Calculated properties

formula; symmetry; case; functional; remark; result; expt.
zirconium titanium silicide (ZrTiSi₂); No. 6; Ta_Ti (site 3 of 4), dopant: Ta, 12.5%; AM05; doubtful: the average over energy may be far from the value at the Fermi level itself, and can even change the other way; electronic density of states near the Fermi level (within about 0.4 eV) 0.363 states/eV per atom; -
MnFe2Ni9; P4/mmm; Li substituting for Ni (site 4 of 4), 11.1% Li; LDA; -; "electronic density of states near the Fermi level (within about 0.4 eV) 0.903 states/eV per atom; DOS spin polarization near EF -29.42 %; net magnetic moment of the simulation cell (spin only) 13.17 μB; maximum site-projected spin moment 3.034 μB"; -
Fe₂Co₃Ni₃ intermetallic; No. 99; -; PBEsol; -; "electronic density of states near the Fermi level (within about 0.4 eV) 0.927 states/eV per atom; DOS spin polarization near EF -43.41 %; maximum site-projected spin moment 2.689 μB"; -
AlGaNAs; No. 160; -; LDA; -; electronic density of states near the Fermi level (within about 0.4 eV) 0.156 states/eV per atom; -
TaNbMo₂Al₁₂ intermetallic; No. 47; v_Al⁰ (site 3 of 6), supercell of 32 atoms; PBEsol; -; electronic density of states near the Fermi level (within about 0.4 eV) 0.303 states/eV per atom; -
hafnium zirconium titanium nitride (HfZr₂TiN₄); No. 123; -; PBE; -; "electronic density of states near the Fermi level (within about 0.4 eV) 0.401 states/eV per atom; Voigt–Reuss–Hill shear modulus 159.2 GPa; isotropic Young's modulus in the Voigt–Reuss–Hill (VRH) scheme 396.2 GPa; c11 562.4 GPa; c12 106.1 GPa; c13 105.7 GPa"; -
titanium molybdenum silicide (TiMo₂Si₆); No. 21; -; r2SCAN+SOC; -; electronic density of states near the Fermi level (within about 0.4 eV) 0.333 states/eV per atom; -
RbAu₄In₂ intermetallic; No. 140; Cs_Rb, 1 in every 4 substituted; PBE; -; electronic density of states near the Fermi level (within about 0.4 eV) 0.337 states/eV per atom; -
infinite-layer FeSrO₂; -; P_O, dopant: P, 25%; LDA; -; "electronic density of states near the Fermi level (within about 0.4 eV) 0.690 states/eV per atom; DOS spin polarization near EF -45.96 %; net magnetic moment of the simulation cell (spin only) 5.502 μB; maximum site-projected spin moment 2.449 μB"; -
cobalt nickel silicide (CoNi₃Si₈); No. 221; -; r2SCAN; -; electronic density of states near the Fermi level (within about 0.4 eV) 0.160 states/eV per atom; -
Co; Fm-3m; -; MS2; -; "electronic density of states near the Fermi level (within about 0.4 eV) 0.625 states/eV per atom; DOS spin polarization near EF -53.19 %; maximum site-projected spin moment 1.779 μB"; Co (cubic close-packed (fcc), nanocrystalline, Fm-3m): ordered moment = 1.8 μB (film, 21.6 nm, for Co, 300 K, SQUID magnetometry)
D022 Ga₃Nb; -; Mo_Nb, dopant: Mo, 6.25%; PBEsol; -; electronic density of states near the Fermi level (within about 0.4 eV) 0.206 states/eV per atom; -
BaFe₂Al₉ intermetallic; No. 191; Oᵢ⁰, supercell of 24 atoms; PBEsol; -; electronic density of states near the Fermi level (within about 0.4 eV) 0.473 states/eV per atom; -
C49 TiSi₂; No. 63; Ga_Si (12-fold site), dopant: Ga, 5%; LDA; -; electronic density of states near the Fermi level (within about 0.4 eV) 0.274 states/eV per atom; -
strontium niobium oxide (SrNb₃O₆); No. 160; -; r2SCAN; -; electronic density of states near the Fermi level (within about 0.4 eV) 0.409 states/eV per atom; -
TiNb2TaC4; P2/m; W substituting for Ta, 1 in 4; r2SCAN; -; electronic density of states near the Fermi level (within about 0.4 eV) 0.332 states/eV per atom; -
barium manganese iron oxide (Ba₂MnFeO₆); No. 123; F_O (next to 2 Mn), dopant: F, 8.33%; r2SCAN; -; "electronic density of states near the Fermi level (within about 0.4 eV) 0.133 states/eV per atom; DOS spin polarization near EF 75.19 %; net magnetic moment of the simulation cell (spin only) 14.98 μB; maximum site-projected spin moment 3.320 μB"; -
lanthanum carbide (LaC₂); No. 69; -; optB86b-vdW; -; electronic density of states near the Fermi level (within about 0.4 eV) 0.355 states/eV per atom; -
AlB2-type TiB₂; -; Sc_Ti, 1 in every 8 substituted; PBEsol; -; electronic density of states near the Fermi level (within about 0.4 eV) 0.128 states/eV per atom; -
MoW3; I4/mmm; under +1% of biaxial strain in the (001) plane; PW91; doubtful; electronic density of states near the Fermi level (within about 0.4 eV) 0.526 states/eV per atom; -
lithium gold gallium arsenide (Li₄Au₂GaAs); No. 160; Au_Li⁰ (next to 3 As, 4 Au, 3 Ga and 4 Li), supercell of 32 atoms; PBEsol; -; electronic density of states near the Fermi level (within about 0.4 eV) 0.237 states/eV per atom; -
NbCo₂ intermetallic; No. 227; v_Nb⁰, supercell of 24 atoms; PBEsol; -; electronic density of states near the Fermi level (within about 0.4 eV) 1.428 states/eV per atom; -
MgCu2-type Ni₂Sc; -; Ta_Sc, 1 in every 8 substituted; revTPSS; -; electronic density of states near the Fermi level (within about 0.4 eV) 0.810 states/eV per atom; -
CoPd3; Pm-3m; neutral Pd-on-Co antisite, 32-atom cell; SCAN; doubtful: the cells may be in different spin or electronic states, so their differences needn't come from the stated change; "electronic density of states near the Fermi level (within about 0.4 eV) 0.982 states/eV per atom; DOS spin polarization near EF -51.80 %; net magnetic moment of the simulation cell (spin only) 23.59 μB; maximum site-projected spin moment 2.353 μB"; -